First-principles data

* Ti$_3$S$_2$Se$_4$ (space group No. 156): rVV10 average volume per atom 21.5 Å^3/atom
* trimanganese silicide (space group No. 223): r2SCAN (remark: doubtful: the run may have ended in a false, metastable or unconverged electronic or spin state) average volume per atom 11.3 Å^3/atom [experimental value: Mn3Si (Fm-3m): volume = 11.67 Å³/atom (diffraction)]
* La2Ge2Se (space group R-3m), at 2 GPa: r2SCAN+SOC average volume per atom 25.3 Å^3/atom
* ZrZnIn (space group No. 194): r2SCAN+rVV10 average volume per atom 19.1 Å^3/atom
* Nb$_4$N$_3$ (space group No. 65): HSE06 average volume per atom 11.7 Å^3/atom
* TiAl3-type Pd$_3$In, (110) in-plane biaxial strain of +2%: PBEsol average volume per atom 15.9 Å^3/atom
* Zn3Mg3Se5Te (space group P3m1): r2SCAN average volume per atom 25.5 Å^3/atom
* ordered AlP$_{0.6}$As$_{0.2}$Sb$_{0.2}$ (space group No. 160): r2SCAN+rVV10 average volume per atom 22.5 Å^3/atom
* Cr2Mn (space group Cmcm), -0.8% biaxial strain in the (010) plane: r2SCAN average volume per atom 10.9 Å^3/atom
* β-krypton difluoride, at 0.5 GPa: r2SCAN+rVV10 average volume per atom 18.7 Å^3/atom
* Pb$_5$SnS$_5$Se (space group No. 156), (0001) in-plane biaxial strain of +1.2%: PET-MAD-S 1.6 (machine-learned potential) average volume per atom 27.2 Å^3/atom
* ordered CsCd$_{0.5}$Hg$_{0.5}$Sb (space group No. 187): SCAN average volume per atom 40.1 Å^3/atom
* CsNa2Bi (space group Fm-3m): HSE06 average volume per atom 34.6 Å^3/atom
* Al4As3Bi (space group P-43m): LAK average volume per atom 25.9 Å^3/atom
* HfTaB$_4$ (space group No. 71): PBEsol average volume per atom 9.3 Å^3/atom
* MgSnCl6 (space group R-3): r2SCAN average volume per atom 23.8 Å^3/atom
* YVN$_2$ (space group No. 194): PBEsol average volume per atom 10.8 Å^3/atom
* BaAuIn$_3$ (space group No. 107), (110) in-plane biaxial strain of +1%: HSE06 average volume per atom 28.3 Å^3/atom
* NbRuCu (space group No. 107): r2SCAN-L average volume per atom 14.7 Å^3/atom
* Y$_2$ZrN$_3$ (space group No. 139): LDA average volume per atom 13.1 Å^3/atom
* AlB2-type zirconium diboride: WC average volume per atom 10.1 Å^3/atom [experimental value: volume = 10.18 Å³/atom (diffraction)]
* antiperovskite Sc$_3$InN (space group No. 221): r2SCAN+SOC average volume per atom 17.7 Å^3/atom [experimental value: volume = 17.60 Å³/atom (diffraction)]
* B2 PdCu (space group Pm-3m): CHGNet 0.3.0 (machine-learned potential) average volume per atom 13.7 Å^3/atom [experimental value: volume = 13.34 Å³/atom (diffraction)]
* Zr$_4$AgGa (space group No. 97): HSE06 average volume per atom 20.8 Å^3/atom